{"compound": "rhombohedral Nb2Fe3Sn2", "space_group": "R3m", "method": "AM05", "hole mass (harmonic mean over directions) [m_e]": 1.132}
{"compound": "Pb3In2O6", "space_group": "I4/mmm", "method": "r2SCAN+rVV10", "hole mass (harmonic mean over directions) [m_e]": 1.353, "median energy of the optical transitions [eV]": 5.159}
{"compound": "orthorhombic C2HCl5", "space_group": "Pnma", "system": "at 0.5 GPa", "method": "HSE06+D3", "volume [Å³/atom]": 21}
{"compound": "pyrite-type SiO2", "method": "DFT-PBEsol", "volume [Å³/atom]": 7, "experiment": "SiO2 (P3121): volume 12.56 Å³/atom (diffraction)"}
{"compound": "cubic NbMn3Te4", "space_group": "P-43m", "method": "DFT-PBEsol", "calculated band gap [eV]": 0.0}
{"compound": "orthorhombic Ca2HfS4", "space_group": "Pbam", "method": "PET-OMAD-S (machine-learned potential)", "volume [Å³/atom]": 22}
{"compound": "monoclinic Mn2CAs2O2", "space_group": "C2/m", "method": "r2SCAN+rVV10", "remark": "doubtful: it includes the strain energy of another functional's geometry", "formation energy [eV/atom]": -0.6}
{"compound": "Hf2ZrGeO8", "space_group": "I-42m", "method": "DFT-r2SCAN", "volume [Å³/atom]": 11}
{"compound": "orthorhombic IrFeZn6", "space_group": "Pmm2", "method": "MACE-MPA-0 (machine-learned potential)", "remark": "not the ground state; without LO-TO splitting", "highest zone-center phonon [cm-1]": 209}
{"compound": "NiFeCo6", "space_group": "Cmmm", "method": "PET-OMat-S (machine-learned potential)", "remark": "without LO-TO splitting", "highest zone-center phonon [cm-1]": 274}
{"compound": "tetragonal AuAlS2", "space_group": "I-42d", "method": "DFT-PBEsol", "lowest optical phonon at the zone centre (negative if imaginary) [cm⁻¹]": -34.95}
{"compound": "tetragonal MnGe4S5", "space_group": "I4", "system": "at the lattice parameters of MnGe4Se5", "method": "HISS", "magnetic moment [μB/atom]": 0.5}
{"compound": "monoclinic Mg2Zn4Se5Te", "space_group": "Cm", "system": "-1% (100) biaxial strain", "method": "PET-OMAD-S (machine-learned potential)", "energy relative to the unstrained cell [meV/atom]": 1.518, "mean in-plane stress, positive in tension [GPa]": -1.009}
{"compound": "LaLiF4", "space_group": "P4/mmm", "method": "DD-r2SCANH", "calculated band gap [eV]": 11.8}
{"compound": "tetragonal URh2Si2", "space_group": "I4/mmm", "method": "DFT-r2SCAN", "density of states within about 0.4 eV of the Fermi level [states/eV per atom]": 0.574, "largest spin moment on one atom [μB]": 2.312, "experiment": "ordered moment 1.95 μB (ThCr2Si2 type, for U)"}
{"compound": "tetragonal SrMnZnP", "space_group": "P4/nmm", "method": "DFT-HSE06", "remark": "doubtful", "formation energy [eV/atom]": -0.5}
{"compound": "stannite-type Cu2ZnSiTe4", "system": "[110] axis strained uniaxially by -3%", "method": "DFT-r2SCAN", "volume [Å³/atom]": 26}
{"compound": "orthorhombic Au6Sn2Bi3Sb", "space_group": "Amm2", "system": "[001] axis strained uniaxially by -1.6%", "method": "HSE12", "density of states within about 0.4 eV of the Fermi level [states/eV per atom]": 0.371}
{"compound": "cubic Cu6PbWS8", "space_group": "F-43m", "method": "PET-OMAD-S (machine-learned potential)", "remark": "without LO-TO splitting", "highest zone-center phonon [cm-1]": 432}
{"compound": "CuFeBr2I2", "space_group": "P1", "method": "DFT-HSE06", "calculated band gap [eV]": 2.0}
{"compound": "TiPdGe", "space_group": "F-43m", "method": "PET-OMat-S (machine-learned potential)", "bulk modulus [GPa]": 135}
{"compound": "monoclinic Ni2AgS4", "space_group": "P2/m", "method": "DFT-r2SCAN", "volume [Å³/atom]": 17}
{"compound": "orthorhombic Ag5Pd3Al", "space_group": "Imm2", "system": "-2.4% (010) biaxial strain", "method": "CHGNet 0.3.0 (machine-learned potential)", "volume [Å³/atom]": 17}
{"compound": "monoclinic Cu2Te2Se", "space_group": "C2/m", "method": "DFT-PBEsol", "formation energy [eV/atom]": 0.0}
{"compound": "Rb2KAg3Sb2", "space_group": "R-3m", "system": "+1% biaxial strain in the (10-10) plane", "method": "DFT-PBEsol", "electron effective mass [m_e]": 0.31}
{"compound": "trigonal AuAgCl6", "space_group": "P312", "system": "+1.5% (0001) biaxial strain", "method": "DFT-r2SCAN", "energy relative to the unstrained cell [meV/atom]": 1.191, "mean in-plane stress, positive in tension [GPa]": 0.676}
{"compound": "Zr2VNiGe2", "space_group": "P-4m2", "method": "PBEsol+DMFT", "largest lasting moment of a d shell in the paramagnet [μB]": 0.847, "largest instantaneous moment of a d shell [μB]": 2.068, "mass enhancement of the quasiparticles": 1.513}
{"compound": "W4PtGaS8", "space_group": "F-43m", "method": "DFT-r2SCAN", "density [g/cm³]": 8.185, "mean distance to the nearest neighbour [Å]": 2.286, "lattice constant a [Å]": 10.07, "mean distance from the Pt site to its 4 nearest neighbours [Å]": 2.192}
{"compound": "monoclinic ordered Ag2In0.5Ga0.5BS4", "space_group": "C2", "method": "MACE-MPA-0 (machine-learned potential)", "shear modulus (Hill average) [GPa]": 20.26, "Young's modulus (Hill average) [GPa]": 55.04, "Poisson's ratio (Hill average)": 0.358, "longitudinal speed of sound in a polycrystal [km/s]": 4.443, "transverse speed of sound in a polycrystal [km/s]": 2.088, "elastic Debye temperature [K]": 257.9}
{"compound": "cubic Fe7InN2", "space_group": "Fm-3m", "system": "+0.75% (001) biaxial strain", "method": "PET-OMat-S (machine-learned potential)", "volume [Å³/atom]": 11}
{"compound": "tetragonal BaAgZn6", "space_group": "P4/mmm", "method": "DFT-HSE06", "density of states within about 0.2 eV of the Fermi level [states/eV per atom]": 0.378}
{"compound": "Ag3VSSe3", "space_group": "R3m", "method": "DFT-PBEsol", "elastic Debye temperature [K]": 162.4}